DFT results

At the GFN1-xTB (tight binding) level, Se7TeW4 (Cm) shows a volume of 18.9 Å³/atom. At the r2SCAN+rVV10 level, O2SnZn (P4mm) (at 6 gigapascals) (remark: doubtful) shows a hole mass (harmonic mean over directions) of 0.490 m_e. At the DFT (LDA) level, β-brass (CuZn) shows a volume of 11.8 Å³/atom. Measurements on it find a volume of 12.77 Å³/atom (diffraction). According to CHGNet 0.3.0 (machine-learned potential), CNTiV (P4/mmm) (+1% uniaxial deformation along [001]) has an energy relative to the unstrained cell of 0.598 meV/atom and a uniaxial stress, positive in tension of 1.741 GPa. At the GW (G0W0@PBE) level, BiSbTe3 (R3m) shows a computed band gap of 0.27 eV. According to rev-vdW-DF2, SnGeSe2 (Pmc21) has a lattice constant a of 4.033 Å, a lattice constant b of 4.434 Å, a lattice constant c of 11.30 Å, a density of 5.742 g/cm³ and a mean distance to the nearest neighbour of 2.638 Å. According to PET-OMat-S (machine-learned potential), CdHgTe2 (P3m1) has a formation energy of -0.31 eV/atom. At the DFT-PBEsol level, tetragonal perovskite BTO (+0.5% uniaxial deformation along [001]) shows a lowest optical phonon at the zone centre (negative if imaginary) of -104.5 cm⁻¹. At the PET-OMAD-S (machine-learned potential) level, Ge7Si (Amm2) ([001], [100] shear strain component = +2.25%) shows an energy relative to the unstrained cell of 1.830 meV/atom and a shear stress of 1.162 GPa. At the DFT-PBE level, Hf3O2Zr3 (C2) (biaxially strained by +2% in the (001) plane, cell otherwise fixed) shows a density of states within about 0.2 eV of the Fermi level of 0.693 states/eV per atom, an energy relative to the unstrained cell of 14.05 meV/atom and a mean in-plane stress, positive in tension of 6.010 GPa. At the CHGNet 0.3.0 (machine-learned potential) level, Co2FP (R-3m) (remark: doubtful: it relaxed to a cell whose proportions differ from the given one's by over 8%) shows a shear modulus (Hill average) of 14.04 GPa, a Young's modulus (Hill average) of 40.31 GPa, an elastic constant C11 of 109.3 GPa, an elastic constant C12 of 70.79 GPa, an elastic constant C13 of 116.4 GPa and an elastic constant C33 of 295.2 GPa. At the PET-OMat-S (machine-learned potential) level, antifluorite magnesium plumbide (+1% uniaxial deformation along [110]) (remark: without LO-TO splitting) shows a highest zone-center phonon frequency of 194 cm-1. According to DFT-PBEsol, alpha-cristobalite germania has a hole mass (harmonic mean over directions) of 2.721 m_e. According to DFT-HSE06, Mn2STe (Pm) (+1.5% uniaxial strain along [100], other dimensions held) has a net magnetic moment of 0.00 μB/atom. According to DFT-PBE, iron (I4/mmm) has a lattice constant a of 2.429 Å, a lattice constant c of 3.695 Å, a density of 8.510 g/cm³ and a mean distance to the nearest neighbour of 2.429 Å. As measured, Fe (Im-3m) has a density of 7870 kg/m³ (at STP). According to DFT-r2SCAN, Cl5Cr2 (C2/c) (remark: doubtful) has a mean electron effective mass of 1.55 m_e. According to DFT-PBE, AlIr (P3m1) ((0001)-plane biaxial strain: -3%) has a volume of 14.0 Å³/atom. At the optB88-vdW level, SSeSi (P3m1) (keeping the GeSSe lattice) shows a bulk modulus of 27 GPa. At the PBE+U level, HoGdPt2Ge4 (C2/m) shows a volume of 19.8 Å³/atom. According to DFT (LDA), FeO6PtSr2 (P4/mmm) has a net magnetic moment of 0.42 μB/atom. According to rev-vdW-DF2, AlB3N4 (Pmm2) (at 1.5 gigapascals) has a volume of 9.3 Å³/atom. At the DFT-PBEsol level, MnP-type iron monophosphide (Pnma) ((010)-plane biaxial strain: -3%) (remark: doubtful) shows a density of states within about 0.2 eV of the Fermi level of 0.572 states/eV per atom. At the PBE+U level, double perovskite Dy2NiO6Ru shows a lattice constant a of 5.286 Å, a lattice constant b of 5.738 Å, a lattice constant c of 9.248 Å and a β of the conventional cell of 124.8 °. At the DFT (LDA) level, Cu2O4SnZn (P-3m1) (at 2 gigapascals) shows a density of states within about 0.2 eV of the Fermi level of 0.465 states/eV per atom, a spin polarisation near the Fermi level of -28.73 % and a largest spin moment on one atom of 0.145 μB.